Simulation summary

formula & symmetry & system & method & remark & result & experimental value \\
\hline
cadmium mercury zinc sulfide (CdHgZn2S4) & P3m1, No. 156 & -1.2% (0001) biaxial strain & SevenNet-0 (machine-learned potential) & - & V/N 22.9 Å³ per atom & - \\
Nb2CN & P4/mmm, No. 123 & - & DFT (PBEsol) & - & mean density of states in a window of roughly ±0.4 eV centred on EF 0.415 states/eV per atom; energy relative to the Imma ordering 13.83 meV per atom & - \\
tin tungsten oxide (SnWO5) & Pmc2_1, No. 26 & +2% (100) biaxial strain & HSE06 hybrid DFT & - & calculated minimum direct band gap 4.250 eV & - \\
VWSe5 & Pmn21 & at 2.5 GPa & DFT (PBE) & - & total magnetic moment per atom 0.14 μ_B/atom & - \\
Sn3HfSe6S2 & - & two-dimensional crystal, biaxial in-plane strain ε = -1.5% & DFT (PBE) & - & ionization potential 5.79 eV & - \\
C15 CaPd2 & Fd-3m & - & vdW-DF-cx & - & formation enthalpy -0.72 eV atom⁻¹ & - \\
intermetallic Cu5NiSn2 & Pmm2, No. 25 & uniaxial strain ε = +2.4% along [001] & PET-OMat-S (machine-learned potential) & - & V/N 14.2 Å³ per atom & - \\
indium gallium tungsten oxide (In3Ga3WO12) & R3, No. 146 & +2% (0001) biaxial strain & DFT (PBE) & - & a-axis lattice constant 9.660 angstrom; c lattice constant 8.516 angstrom; theoretical density 6.727 g cm⁻³; average distance from each atom to its closest neighbor 1.975 angstrom; shortest In–X distance (X in the first shell) 2.099 angstrom; d_max from In to its first coordination shell 2.581 angstrom & - \\
GaB7N8 & Imm2 & - & rev-vdW-DF2 & - & electron effective mass 0.59 m₀ & - \\
thorium technetium silicide (ThTc2Si2) & I4/mmm, No. 139 & +0.8% (001) biaxial strain & SevenNet-l3i5 (machine-learned potential) & - & energy relative to the unstrained structure 1.149 meV per atom; mean biaxial stress (tension positive) 1.286 GPa & - \\
GeO & P4/nmm, No. 129 & 0.5 GPa & r2SCAN meta-GGA & - & calculated minimum direct band gap 2.196 eV & - \\
indium aluminum sulfide (InAlS3) & R3c, No. 161 & -2% (0001) biaxial strain & PBE0@PBE & - & calculated band gap 3.51 eV & - \\
WS2 & - & sheet, -1.5% biaxial strain in its plane & DFT (PBE) & - & wavenumber of the lowest-lying optical phonon at the Brillouin zone centre (negative if imaginary) 293.5 cm^-1 & - \\
Ge2Bi2Te5 & Cm, No. 8 & - & SevenNet-l3i5 (machine-learned potential) & - & formation enthalpy -0.13 eV atom⁻¹ & Ge2Bi2Te5 (P-3m1): formation enthalpy = -210 kJ/mol (powder, 298 K, EMF of concentration cells) \\
intermetallic WNb2 & P-3m1, No. 164 & +1% (0001) biaxial strain & DFT (PBE) & - & mean density of states in a window of roughly ±0.2 eV centred on EF 0.932 states/eV per atom; energy relative to the unstrained structure 1.785 meV per atom; mean biaxial stress (tension positive) 1.618 GPa & - \\
KCr3NbO9 & Pmn21 & - & PBE+U & - & total magnetic moment per atom 0.43 μ_B/atom & - \\
ZrHfSiO6 & P3m1, No. 156 & - & r2SCAN meta-GGA & - & V/N 9.9 Å³ per atom & - \\
hafnium zirconium oxide (Hf3ZrO8) & Amm2, No. 38 & uniaxial strain ε = -2.4% along [010] & DFT (PBEsol) & - & electron effective mass 0.88 m₀ & - \\
silver copper gallium selenide (AgCuGa2Se4) & I-4, No. 82 & uniaxial strain ε = -0.75% along [110] & DFT (PBEsol) & doubtful: the gap is so narrow that the bands may be crossed or inverted & calculated band gap 0.13 eV & - \\
InAlP2 & Pmc21 & - & r²SCAN+D3(BJ) & doubtful: it includes the strain energy of another functional's geometry & formation enthalpy -0.53 eV atom⁻¹ & - \\
zirconium hafnium nitride (Zr5HfN6) & Pmmm, No. 47 & - & optB88-vdW & - & mean density of states in a window of roughly ±0.4 eV centred on EF 0.314 states/eV per atom & - \\
Li2TaNbO6 & C2 & +1.5% uniaxial strain along [010], other dimensions held & HSE06@PBE & - & calculated band gap 5.74 eV & - \\
TaNb3P4 & C2 & -3% biaxial strain in the (010) plane & DFT (PBEsol) & - & a-axis lattice constant 4.551 angstrom; b-axis lattice constant 11.62 angstrom; c lattice constant 4.551 angstrom; theoretical density 8.052 g cm⁻³; average distance from each atom to its closest neighbor 2.482 angstrom; shortest Nb–X distance (X in the first shell) 2.482 angstrom & - \\
3R-MoS2 & R3m, No. 160 & uniaxial strain ε = +1.2% along [11-20] & GFN1-xTB (tight binding) & doubtful: it relaxed to a cell whose proportions differ from the given one's by over 8% & V/N 17.9 Å³ per atom & unstrained MoS2 (R3m): volume = 17.73 Å³/atom (diffraction) \\
titanium copper zinc silicide (Ti2CuZnSi4) & P-4m2, No. 115 & - & PET-OMAD-S (machine-learned potential) & without LO-TO splitting & ω_max(Γ) 377 cm^-1 & - \\
rhombohedral Ni3S2 & - & +3% (0001) biaxial strain & DFT (PBE) & without LO-TO splitting & ω_max(Γ) 311 cm^-1 & unstrained Ni3S2 (R32): highest zone-centre phonon = 351 cm⁻¹ (Raman) \\
LuCoIn4 & P2/m & - & DFT (PBE) & - & total magnetic moment per atom 0.00 μ_B/atom & - \\
Al2In4P3As3 & Pmm2, No. 25 & -2% (001) biaxial strain & PET-OMat-S (machine-learned potential) & - & V/N 25.3 Å³ per atom & - \\
rock-salt ScN & - & - & DFT (PBE) & - & V/N 11.5 Å³ per atom & volume = 10.94 Å³/atom (diffraction) \\
Al3BN4 & P3m1 & - & GW (G0W0@PBE) & - & calculated minimum direct band gap 6.204 eV & - \\
AlGa6P2As5 & Cm, No. 8 & uniaxial strain ε = +1% along [100] & DFT (PBEsol) & - & energy relative to the unstrained structure 0.589 meV per atom; uniaxial stress (+ tensile, − compressive) 0.863 GPa & - \\
aluminum indium antimonide (Al5InSb6) & P31m, No. 157 & +2% (0001) biaxial strain & HSE06@PBE & - & calculated band gap 1.17 eV & - \\